{"compound": "FeIr2", "space_group": "P-3m1", "system": "spins 120° spiral", "method": "GGA-PBEsol", "largest local spin magnetic moment μ_spin [μ_B]": 2.170, "density of states N(E) averaged over approximately EF ± 0.4 eV [states/eV per atom]": 1.073}
{"compound": "Cu4As6N12O", "space_group": "I-43m, no. 217", "system": "at 9 GPa", "method": "HSE", "largest local spin magnetic moment μ_spin [μ_B]": 0.550}
{"compound": "FeBi2F8", "space_group": "C2/m, no. 12", "method": "DFT-LDA", "largest local spin magnetic moment μ_spin [μ_B]": 3.608}
{"compound": "KCdCrBr6", "space_group": "P312", "system": "+1% biaxial strain in the (0001) plane, other dimensions held", "method": "DD-PBE0", "largest local spin magnetic moment μ_spin [μ_B]": 3.055}
{"compound": "Sr3MgFe2O9", "space_group": "P-3m1, no. 164", "system": "-4.5% biaxial strain in the (0001) plane", "method": "r²SCAN", "largest local spin magnetic moment μ_spin [μ_B]": 2.406, "strain energy [meV atom⁻¹]": 54.08, "mean biaxial stress (tension positive) [GPa]": -18.04}
{"compound": "NiPd5", "space_group": "C2/m, no. 12", "method": "r²SCAN", "largest local spin magnetic moment μ_spin [μ_B]": 1.127}
{"compound": "Y6IrO12", "space_group": "R-3", "system": "+3% uniaxial strain along [0001]", "method": "HSE", "largest local spin magnetic moment μ_spin [μ_B]": 1.758}
{"compound": "Ho2CN2O2", "space_group": "P-3m1, no. 164", "method": "TASK", "largest local spin magnetic moment μ_spin [μ_B]": 3.874}
{"compound": "K2MnGeF6", "space_group": "R-3", "system": "+1% biaxial strain in the (0001) plane", "method": "HSE", "largest local spin magnetic moment μ_spin [μ_B]": 4.636, "strain energy [meV atom⁻¹]": 0.789, "mean biaxial stress (tension positive) [GPa]": 0.967}
{"compound": "Na2ScCrSe4", "space_group": "P2/m", "system": "spins up-up-down", "method": "v2-sregTM", "largest local spin magnetic moment μ_spin [μ_B]": 2.923}
{"compound": "Mn2GeI6", "space_group": "C2/m", "method": "optB88-vdW+U", "largest local spin magnetic moment μ_spin [μ_B]": 4.583}
{"compound": "Mn3FeGe2F12", "space_group": "C2, no. 5", "system": "on the lattice of Mn3FeSn2F12", "method": "HSE", "largest local spin magnetic moment μ_spin [μ_B]": 4.371}
{"compound": "H4MnAs3NS6", "space_group": "R3, no. 146", "method": "HSE", "largest local spin magnetic moment μ_spin [μ_B]": 4.554}
{"compound": "Pu2O2S", "space_group": "P-3m1", "system": "+0.8% uniaxial strain along [0001]", "method": "PBEsol+U+SOC", "largest local spin magnetic moment μ_spin [μ_B]": 4.623, "largest magnitude of the atomic orbital moment μL [μ_B]": 2.652}
{"compound": "MnNiGe", "space_group": "P63/mmc, no. 194", "system": "spins parallel", "method": "r²SCAN", "largest local spin magnetic moment μ_spin [μ_B]": 3.747}
{"compound": "Cr3Pd", "space_group": "Pm-3n, no. 223", "system": "on the lattice of V3Pd", "method": "r²SCAN", "largest local spin magnetic moment μ_spin [μ_B]": 1.241, "VRH Poisson's ratio": 0.257, "polycrystalline longitudinal sound velocity [km/s]": 5.824, "polycrystalline shear wave velocity [km/s]": 3.329, "θD from the mean sound velocity [K]": 460.2}
{"compound": "IrPt4Ag3", "space_group": "P3m1", "system": "+1.5% biaxial strain in the (0001) plane, other dimensions held", "method": "r²SCAN", "remark": "doubtful", "largest local spin magnetic moment μ_spin [μ_B]": 0.716}
{"compound": "orthorhombic PVO4", "space_group": "Cmcm, no. 63", "system": "spins up-up-down-down", "method": "HSE", "largest local spin magnetic moment μ_spin [μ_B]": 1.875, "lab value": "PVO4 (Cmcm): ordered moment 0.8 μB (for V, 2 K, neutron powder diffraction)"}
{"compound": "PbCr2O5", "space_group": "P21/m, no. 11", "method": "HSEsol", "remark": "not the ground state", "largest local spin magnetic moment μ_spin [μ_B]": 1.656}
{"compound": "NaFeH3", "space_group": "P63/mmc", "system": "spins up-up-down-down", "method": "r2SCAN+SOC", "largest local spin magnetic moment μ_spin [μ_B]": 1.722, "largest magnitude of the atomic orbital moment μL [μ_B]": 0.098}
{"compound": "HoLa2O4Cl", "space_group": "P4/mmm", "method": "Hartree-Fock", "largest local spin magnetic moment μ_spin [μ_B]": 4.011}
{"compound": "Cs2MnF5", "space_group": "P4/mmm, no. 123", "system": "+1% biaxial strain in the (001) plane", "method": "GGA-PBEsol", "remark": "not the ground state", "largest local spin magnetic moment μ_spin [μ_B]": 3.644, "magnetocrystalline anisotropy energy (positive for an easy axis) [meV atom⁻¹]": 0.131, "uniaxial magnetocrystalline anisotropy constant Ku (positive for easy axis) [MJ/m³]": 0.979, "orbital magnetic moment of the most magnetic element [μ_B]": -0.033, "strain energy [meV atom⁻¹]": 0.015, "mean biaxial stress (tension positive) [GPa]": 0.349}
{"compound": "AuFeClBr3", "space_group": "P1, no. 1", "method": "HSE06+D3", "largest local spin magnetic moment μ_spin [μ_B]": 3.949}
{"compound": "Na2MnF6", "space_group": "C2/m, no. 12", "system": "on the lattice of Ag2MnF6", "method": "r²SCAN", "largest local spin magnetic moment μ_spin [μ_B]": 2.532}
{"compound": "CuSiO3", "space_group": "Pmma, no. 51", "system": "-2.4% biaxial strain in the (001) plane", "method": "rev-vdW-DF2", "remark": "not the ground state", "largest local spin magnetic moment μ_spin [μ_B]": 0.630, "strain energy [meV atom⁻¹]": 7.588, "mean biaxial stress (tension positive) [GPa]": -4.239}
{"compound": "MgVI4", "space_group": "C2/m", "system": "spins up-up-down", "method": "PBEsol+SOC", "largest local spin magnetic moment μ_spin [μ_B]": 2.577, "largest magnitude of the atomic orbital moment μL [μ_B]": 0.038, "E − E(FM start) [meV per V atom]": 3.761}
{"compound": "MnAl", "space_group": "Pm-3m", "system": "spins tetrahedral", "method": "HISS", "largest local spin magnetic moment μ_spin [μ_B]": 3.581, "lab value": "MnAl (τ, P4/mmm): ordered moment 1.94 μB (for Mn)"}
{"compound": "CuCl2", "system": "2D form, -2.4% uniaxial strain in its plane, at right angles to a shortest lattice vector", "method": "GGA-PBEsol", "largest local spin magnetic moment μ_spin [μ_B]": 0.471, "strain energy [meV atom⁻¹]": 1.065, "uniaxial membrane stress (negative in compression) [N/m]": -0.303}
{"compound": "CrNbO3", "space_group": "R-3c", "method": "HSE", "largest local spin magnetic moment μ_spin [μ_B]": 3.993}
{"compound": "Ca2Cu2Cr2TeS5", "space_group": "Pm, no. 6", "method": "WC", "largest local spin magnetic moment μ_spin [μ_B]": 3.159}
{"compound": "CrHfF6", "space_group": "I4/mmm, no. 139", "method": "r²SCAN", "largest local spin magnetic moment μ_spin [μ_B]": 3.124}
{"compound": "K5CoSeO2", "space_group": "P4/mmm", "method": "LDA+U", "largest local spin magnetic moment μ_spin [μ_B]": 1.794}